First-principles data

cubic NiP2 (Pa-3) | HSE06 | net magnetic moment 0.00 μB per atom
AgLi2 (P6/mmm) | GGA-PBEsol | net magnetic moment 0.00 μB per atom
PbS5 (P21/m) | optB86b-vdW | formation energy -0.14 eV per atom
Ru2InGa4Al (Pnnm), (101) surface | r²SCAN (remark: may be polar) | surface energy 1.44 J/m²
Be4PtCo3 (P4/mmm), (100) slab | r²SCAN | surface energy 2.29 J/m²
AgKSe (Cmcm) | HSE06 | calculated band gap 2.62 eV
Al3GaAs4 (P63mc) | HSE06 with spin-orbit coupling where it matters, over all directions | mean electron effective mass 0.31 electron masses
FeCa6N5 (C2), (001) slab | r²SCAN | surface energy 0.86 J/m²
AgSbTe3 (R3m) | r²SCAN+D4 | net magnetic moment 0.00 μB per atom
CuYTe2 (P3m1) | HSE06 | calculated least direct gap 2.20 eV | calculated band gap with spin-orbit coupling 1.02 eV | density 5.94 g/cm³ | energy above competing phases 19 meV/atom [measured: CuYTe2 (low-temperature trigonal, P-3m1): band gap = 0.6 eV (ceramic)]
Y2AsSe (P4/mmm) | r²SCAN+rVV10 | volume 24.0 Å³ per atom
Ti2Ni3Li4O9 (C2/m), compare: mixture | BEEF-vdW | formation energy in BEEF-vdW -1.979 eV per atom | spread of the formation energy over BEEF-vdW's ensemble 0.249 eV per atom | spread of the energy above the mixture of its competing phases 5 meV per atom | share of the ensemble in which it lies below the mixture of its competing phases 0.00 %
WNb11LaO29 (Cm) | r²SCAN (remark: the magnetic order is undecided) | net magnetic moment 0.01 μB per atom
NiRbO2 (C2/m), temperature: 300 | r²SCAN+U | share of the heat-carrying phonons' scattering that is by four-phonon collisions at 300 K by the Boltzmann equation in r2SCAN+U 17.3 % | free path beyond which half of the heat is carried at 300 K by the Boltzmann equation in r2SCAN+U 8.5 nm
Hf2KSbS6 (C2/m), temperature: 600, bands: hse06, doping: 21 | r²SCAN's bands fitted to HSE06's (with spin-orbit coupling) | band gap of the bands used, in HSE06 with spin-orbit coupling, negative for an overlap 2.36 eV
Li2Mn2GeAs (P4mm) | r²SCAN | net magnetic moment 0.00 μB per atom